Calculated properties

When AgPb$_2$Br$_5$ in C2/c is calculated with DFT (PBEsol) (remark: without LO-TO splitting), the highest Γ-point phonon frequency is 136 cm-1.
When Cs$_3$O$_4$F in I4/mmm is calculated with r2SCAN meta-GGA (remark: without LO-TO splitting), the highest Γ-point phonon frequency is 1213 cm-1.
We ran rev-vdW-DF2 on GeBiSe3 in R-3 (on the lattice of SiBiSe3) (remark: without LO-TO splitting) and found that its highest Γ-point phonon frequency is 299 cm-1.
When GeSSe in Cc is calculated with DFT (PBEsol) (remark: without LO-TO splitting), the highest Γ-point phonon frequency is 376 cm-1.
We ran DFT (PBEsol) on ScTiInAl in I4/mmm (in the ZrScInAl lattice) (remark: without LO-TO splitting) and found that its highest Γ-point phonon frequency is 281 cm-1.
We ran optPBE-vdW on rhombohedral molybdenum disulfide (2 GPa) (remark: without LO-TO splitting) and found that its highest Γ-point phonon frequency is 452 cm-1. In experiments on MoS2 (P63/mmc) at ambient pressure, the highest zone-centre phonon is 470 cm⁻¹ (300 K, infrared reflectivity).
When InBPAs in Pmm2 is calculated with PET-OMAD-S (machine-learned potential) (remark: without LO-TO splitting), the highest Γ-point phonon frequency is 632 cm-1.
When CdCN2 in I-42d is calculated with PET-OMat-S (machine-learned potential) (remark: without LO-TO splitting), the highest Γ-point phonon frequency is 2058 cm-1.
When Sr$_2$Pd$_3$In in R$\bar{3}$m is calculated with optB88-vdW (remark: without LO-TO splitting), the highest Γ-point phonon frequency is 201 cm-1.
When Ta$_3$Ni$_2$ in I4/mmm is calculated with BEEF-vdW (remark: without LO-TO splitting), the highest Γ-point phonon frequency is 213 cm-1.
When TaCu$_3$Al$_2$ in P4/mmm is calculated with SevenNet-0 (machine-learned potential) (remark: doubtful: it relaxed to a cell whose proportions differ from the given one's by over 8%; without LO-TO splitting), the highest Γ-point phonon frequency is 230 cm-1.
We ran Stillinger-Weber (force field) on HgZnS2 in Pna21 (remark: without LO-TO splitting) and found that its highest Γ-point phonon frequency is 443 cm-1.